Calculated properties

r2SCAN meta-GGA gives Ag5CuSn6 in P-3m1 a mean atomic volume of 22.3 Å3/atom.

DFT (PBEsol) gives Al8Mn4Sc in I4/mmm a mean atomic volume of 13.9 Å3/atom. In the lab, it shows a volume of 14.99 Å³/atom (diffraction).